DFT results

Formula & Space group & System & experimental value & Functional & Result \\
\hline
alpha-lithium gallate & - & - & LiGaO2 (Pna21): volume = 10.75 Å³/atom (diffraction) & SevenNet-l3i5 (machine-learned potential) & volume 9.2 Å³ per atom \\
platinum digermanide & Pnnm & (001) slab, d_slab = 11.7 Å & - & RPBE & density of states within about 0.2 eV of the Fermi level 0.472 states/eV per atom \\
ZnMg₂Cl₆ & C2/m & - & - & PBE+D3(BJ) & theoretical smallest direct gap 4.663 eV \\
cobalt ferrite & Fd3̄m & - & saturation moment per atom = 0.529 μB (spinel, 0 K) & PBEsol & net moment 0.71 μB per atom \\